Computed values

According to vdW-DF-C09, CuInIrZr (F-43m, no. 216) (remark: without LO-TO splitting) has a highest phonon wavenumber at q = 0 (without LO–TO splitting) of 194 cm⁻¹.
According to PET-OMat-S (machine-learned potential), MgPd4Zn4 (I4/mmm) (remark: without LO-TO splitting) has a highest phonon wavenumber at q = 0 (without LO–TO splitting) of 302 cm⁻¹.
At the PET-OMat-S (machine-learned potential) level, InLaSr2Te4 (P2/m, no. 10) (remark: without LO-TO splitting) shows a highest phonon wavenumber at q = 0 (without LO–TO splitting) of 138 cm⁻¹.
According to PET-OMat-S (machine-learned potential), Fe3PdNi12 (P4/mmm) (remark: without LO-TO splitting) has a highest phonon wavenumber at q = 0 (without LO–TO splitting) of 279 cm⁻¹.
According to EAM (force field), dhcp Al (+2.25% equibiaxial strain in (0001), other strain components zero) (remark: without LO-TO splitting) has a highest phonon wavenumber at q = 0 (without LO–TO splitting) of 301 cm⁻¹.
According to MACE-MPA-0 (machine-learned potential), Bi2CaHfO6 (R3, no. 146) (remark: without LO-TO splitting) has a highest phonon wavenumber at q = 0 (without LO–TO splitting) of 617 cm⁻¹.
At the PBEsol level, Mo5Ti2 (I4/mmm, no. 139) (remark: without LO-TO splitting) shows a highest phonon wavenumber at q = 0 (without LO–TO splitting) of 290 cm⁻¹.
At the MACE-MPA-0 (machine-learned potential) level, AgAuY4Zn2 (Pmm2, no. 25) (remark: without LO-TO splitting) shows a highest phonon wavenumber at q = 0 (without LO–TO splitting) of 143 cm⁻¹.
At the HSE06 level, Al2LaLi3 (P6/mmm, no. 191) (remark: without LO-TO splitting) shows a highest phonon wavenumber at q = 0 (without LO–TO splitting) of 451 cm⁻¹.
In the lab, Cl (Cmce) at ambient pressure shows a highest zone-centre phonon of 540 cm⁻¹ (15 K, Raman spectroscopy). At the vdW-DF-cx level, Cl (Cmce, no. 64) (external pressure of 6 GPa) (remark: without LO-TO splitting) shows a highest phonon wavenumber at q = 0 (without LO–TO splitting) of 431 cm⁻¹.
According to SevenNet-0 (machine-learned potential), MgZn5Te6 (P3m1) (remark: without LO-TO splitting) has a highest phonon wavenumber at q = 0 (without LO–TO splitting) of 269 cm⁻¹.
At the r2SCAN+D4 level, Br2Xe (I4/mmm, no. 139) (remark: without LO-TO splitting) shows a highest phonon wavenumber at q = 0 (without LO–TO splitting) of 298 cm⁻¹.
According to PET-OMAD-S (machine-learned potential), MgGa2GeN4 (Pmm2) (remark: without LO-TO splitting) has a highest phonon wavenumber at q = 0 (without LO–TO splitting) of 744 cm⁻¹.
At the PET-OMAD-S (machine-learned potential) level, Pb2MgSnS4 (R-3m) (remark: without LO-TO splitting) shows a highest phonon wavenumber at q = 0 (without LO–TO splitting) of 283 cm⁻¹.
At the MACE-MPA-0+D3(BJ) (machine-learned potential) level, Al6As5Sb (P3m1, no. 156) (remark: without LO-TO splitting) shows a highest phonon wavenumber at q = 0 (without LO–TO splitting) of 376 cm⁻¹.
According to PET-OMAD-S (machine-learned potential), Al2LaSnZn (I4mm, no. 107) (remark: without LO-TO splitting) has a highest phonon wavenumber at q = 0 (without LO–TO splitting) of 271 cm⁻¹.
According to PBEsol, CrGa3 (I4/mmm, no. 139) (remark: not the ground state; without LO-TO splitting) has a highest phonon wavenumber at q = 0 (without LO–TO splitting) of 229 cm⁻¹.
According to PET-OMat-S (machine-learned potential), AgAl5Co4 (P4/mmm, no. 123) (remark: without LO-TO splitting) has a highest phonon wavenumber at q = 0 (without LO–TO splitting) of 388 cm⁻¹.
At the HSE12s level, Ni3Ti5 (Im-3m, no. 229) (remark: without LO-TO splitting) shows a highest phonon wavenumber at q = 0 (without LO–TO splitting) of 241 cm⁻¹.
At the PBEsol level, Co7Mo (P-6m2, no. 187) (remark: without LO-TO splitting) shows a highest phonon wavenumber at q = 0 (without LO–TO splitting) of 299 cm⁻¹.
At the MACE-MPA-0 (machine-learned potential) level, BaRb2Se4Si (I-42m, no. 121) (remark: without LO-TO splitting) shows a highest phonon wavenumber at q = 0 (without LO–TO splitting) of 373 cm⁻¹.
At the EAM (force field) level, Ta6MoCo5 (Immm) (remark: not the ground state; without LO-TO splitting) shows a highest phonon wavenumber at q = 0 (without LO–TO splitting) of 236 cm⁻¹.
At the SevenNet-l3i5 (machine-learned potential) level, Ag3CuSe2 (R32, no. 155) (remark: without LO-TO splitting) shows a highest phonon wavenumber at q = 0 (without LO–TO splitting) of 257 cm⁻¹.
According to EAM (force field), Al2Co8TiW (P3m1, no. 156) (remark: without LO-TO splitting) has a highest phonon wavenumber at q = 0 (without LO–TO splitting) of 398 cm⁻¹.
At the PBEsol level, CInSc2Y (P4/mmm, no. 123) (remark: without LO-TO splitting) shows a highest phonon wavenumber at q = 0 (without LO–TO splitting) of 449 cm⁻¹.
According to SevenNet-0 (machine-learned potential), BaCu2P2Sn (P-3m1, no. 164) (remark: without LO-TO splitting) has a highest phonon wavenumber at q = 0 (without LO–TO splitting) of 248 cm⁻¹.
At the PET-OMat-S (machine-learned potential) level, Co4Ga2LaY2 (C2/m, no. 12) (remark: without LO-TO splitting) shows a highest phonon wavenumber at q = 0 (without LO–TO splitting) of 260 cm⁻¹.
At the r²SCAN level, CuPbY (P63/mmc, no. 194) (remark: without LO-TO splitting) shows a highest phonon wavenumber at q = 0 (without LO–TO splitting) of 184 cm⁻¹.
According to PET-OMAD-S (machine-learned potential), TlY2Zn2 (P4/mbm, no. 127) (remark: without LO-TO splitting) has a highest phonon wavenumber at q = 0 (without LO–TO splitting) of 210 cm⁻¹.
According to PET-OMat-S (machine-learned potential), AlCuGaNi (F-43m, no. 216) (remark: without LO-TO splitting) has a highest phonon wavenumber at q = 0 (without LO–TO splitting) of 272 cm⁻¹.
At the PET-OMat-S (machine-learned potential) level, Ge4Se2Sn3Te5 (R3m, no. 160) (remark: without LO-TO splitting) shows a highest phonon wavenumber at q = 0 (without LO–TO splitting) of 177 cm⁻¹.
According to PET-OMat-S (machine-learned potential), CuIn4SSb4 (R3m, no. 160) (remark: without LO-TO splitting) has a highest phonon wavenumber at q = 0 (without LO–TO splitting) of 287 cm⁻¹.